Calculated properties

We ran HSE06@PBE on the (010) surface of GaAl2PAs2 (Imm2) (6.0 Å film) and found that its ionisation energy is 5.77 eV.
When a nanosheet of 4Hb-TaSe2 (P6_3/mmc, no. 194) (3L) is calculated with LDA, the mean density of states in a window of roughly ±0.2 eV centred on E_F is 0.592 states/eV per atom.
When Fe (Fm-3m, no. 225) is calculated with EAM (force field), the cell volume per atom is 11.9 Å^3/atom. Experiment gives Fe (Im-3m) a volume of 11.78 Å³/atom (diffraction).
We ran MACE-MPA-0 (machine-learned potential) on a neutral C interstitial in SnSi7C8 (Pm) (32-atom cell, from the pure elements) and found that its defect formation energy is 3.43 eV.
When NbWSi4 (C2/m, no. 12) is calculated with PET-MAD-S 1.6 (machine-learned potential), the min. optical phonon freq. at Γ (imag. as negative) is 178.7 cm^-1.
We ran r²SCANh+D4 on the (100) surface of α-CdSO4 (Pmn21) (6.5 Å film) and found that its calculated min. direct gap is 5.002 eV.
When the As_Sn defect (site 3 of 3) in ordered Sn0.25Si0.75 (R3, no. 146) (substituted fraction x = 1/6) is calculated with r²SCAN+rVV10, the calculated gap between the highest occupied and lowest unoccupied levels is 0.000 eV.
We ran GGA-PBEsol on ZrSi3C4 (P3m1, no. 156) and found that its a-axis lattice constant is 3.193 Å, its unit-cell parameter c is 10.64 Å, its volumetric mass density is 3.952 g/cm^3, its ⟨d_NN⟩ is 1.926 Å and its mean interatomic distance between zirconium and its 4 nearest neighbouring atoms is 2.116 Å.
We ran HSE on a (11-20) slab of HgZnSSe (P3m1, no. 156) (8.1 Å slab) and found that its calculated VBM–CBM gap is 2.18 eV.
We ran rev-vdW-DF2 on CdI2-type FeCl2 and found that its total magnetic moment per atom is 1.33 μB/atom. Experiment gives FeCl2 (R-3m) a saturation moment per atom of 1.467 μB (single crystal, in a saturating field, 4.2 K, saturation magnetisation above the metamagnetic transition).
When the Ba_La defect in LaIr3B2 (P6/mmm, no. 191) (x_Ba = 25%) is calculated with GGA-PBEsol, the mean density of states in a window of roughly ±0.4 eV centred on E_F is 0.293 states/eV per atom.
We ran HSE06@PBE on wurtzite MgTe (P6_3mc, no. 186) and found that its calculated maximum bandgap in the neighbourhood of the Fermi energy is 3.333 eV and its calculated gap between the highest occupied and lowest unoccupied levels is 3.333 eV. Experimentally, it has a band gap of 3.49 eV (β, wurtzite, direct).
When the (010) surface of Nb2WVO8 (Cmm2) (3.4 Å film) is calculated with HSE03 (remark: not the ground state), the total magnetic moment per atom is 0.12 μB/atom.
We ran LDA on a sheet of MoTe2 (P21/m) (1 layer) (remark: doubtful: it includes the strain energy of another functional's geometry) and found that its ΔE_f is -0.15 eV per atom.
When the neutral C_i defect in R8 Si (R-3, no. 148) (supercell size: 32 atoms) is calculated with optB88-vdW, the calculated gap between the highest occupied and lowest unoccupied levels is 0.000 eV.
When a (100) slab of LaNi2Si2 (I4/mmm, no. 139) (6.1 Å slab) is calculated with GGA-PBEsol, the E_vac − E_F is 3.82 eV.